DFT results

triclinic Al₂Sn₂Si₂O₁₁ [P1̄, no. 2] | SevenNet-0+D3(BJ) (machine-learned potential) | volume: 14.5 Å³/atom
tetragonal ZrOTe [P4/nmm, no. 129] | HSE | volume: 20.8 Å³/atom
monoclinic Cd₅S₄Se [Cm, no. 8], +4.5% axial strain in the [010] direction | PET-OMat-S (machine-learned potential) | volume: 27.2 Å³/atom
trigonal MoSi₅Ge₆ [P3m1, no. 156] | r²SCAN | volume: 21.5 Å³/atom
tetragonal BaGaInS₄ [P4/nbm, no. 125] | LMBJ | hole mass (harmonic mean over directions): 1.551 m_e
tetragonal YNi₂GeP [I4mm, no. 107] | AM05 | volume: 14.6 Å³/atom
alpha-Sn [Fd-3m], -2.4% biaxial strain in the (001) plane | TM | volume: 33.7 Å³/atom; vs experimental value: unstrained Sn (Fd-3m): volume 34.19 Å³/atom (diffraction)
rhombohedral In₇NP₃As₃ [R3m, no. 160] | PET-OMat-S+D3(BJ) (machine-learned potential) | volume: 25.3 Å³/atom
triclinic Rb₂LuGaBrCl₅ [P1, no. 1] | r²SCAN (remark: doubtful: the cell and its end members may not have kept one structure) | energy of mixing from Rb2LuGaBr6 and Rb2LuGaCl6 in the R-3 structure: -1.473 meV/atom
PdCoO₂ delafossite | r²SCAN | volume: 10.2 Å³/atom
rhombohedral Ga₂TeSe [R3m, no. 160], biaxial ε∥ = +1.5%, (0001) plane | SCAN | computed smallest direct gap: 0.684 eV; vs experimental value: GaTe0.5Se0.5 (alloy, monoclinic, C2/m): band gap 1.8 eV (nanostructure, photoluminescence)
Be6ZnS2Se5 [R3m] | PET-OMAD-S (machine-learned potential) | bulk modulus: 77 GPa
tetragonal Cu₂GaTlS₄ [I4̄2m, no. 121] | GGA-PBEsol | bulk modulus: 76 GPa
trigonal HfSi₂C₃ [P3m1, no. 156] | LDA | computed smallest direct gap: 0.905 eV
Zn2Al2Se3Te2 [P-3m1] | HSE06+D3 | volume: 25.1 Å³/atom
Ge3Si [P3m1] | optB88-vdW | volume: 23.2 Å³/atom
tetragonal CuGaO₂ [I4̄2d, no. 122] | LDA (remark: doubtful: it includes the strain energy of another functional's geometry) | formation energy: -1.36 eV/atom
orthorhombic NbTaCr [Imma, no. 74] | r²SCAN | density: 11.02 g/cm³ | mean distance to the nearest neighbour: 2.683 Å | lattice constant a: 5.039 Å | lattice constant b: 5.426 Å | lattice constant c: 7.182 Å | mean distance from the Cr site to its 6 nearest neighbours: 2.559 Å
rhombohedral In₃GaS₆ [R3, no. 146] | HSE | computed smallest direct gap: 1.607 eV | hole mass (harmonic mean over directions): 0.638 m_e
orthorhombic LiY₂O₃H [Immm, no. 71] | HSE | volume: 10.3 Å³/atom
cubic HfFe₅ [F4̄3m, no. 216] | GGA-PBEsol | lowest optical phonon at the zone centre (negative if imaginary): 167.8 cm⁻¹
tetragonal CaWSe₄ [I4₁/a, no. 88] | PET-MAD-S 1.6 (machine-learned potential) | bulk modulus: 38 GPa
monoclinic Pb₂Ge₃C [Cm, no. 8], at p = 4 GPa | HSE | computed band gap: 0.00 eV
SrPdZnGa2 [I-4m2] | GGA-PBEsol | lowest optical phonon at the zone centre (negative if imaginary): 39.82 cm⁻¹